First-principles data

alpha-cristobalite silicon dioxide (P4_32_12), under an applied pressure of 7.5 GPa | DFT (PBEsol) | cell volume per atom 11 Å³ per atom; vs measured: SiO2 (P41212) at ambient pressure: volume = 14.27 Å³/atom (296 K, diffraction)
orthorhombic zirconium titanate (Pmc2_1) | rigid-ion Morse (force field) | cell volume per atom 19 Å³ per atom
trigonal WMoSe4 (P-3m1) | optB88-vdW | cell volume per atom 21 Å³ per atom
cubic MoAl2 (Fm-3m) | EAM (force field) | cell volume per atom 21 Å³ per atom
KLaSiS4 (P21/m), -1.5% uniaxial strain along [100] | DFT (PBEsol) | cell volume per atom 25 Å³ per atom
Mg5Zn3O8 (R3m) | rigid-ion Morse (force field) | cell volume per atom 9 Å³ per atom
trigonal Zn2SSe (P3m1) | PBE+D3(BJ) | cell volume per atom 21 Å³ per atom
rhombohedral ReSSe (R3m) | DFT (LDA) | cell volume per atom 18 Å³ per atom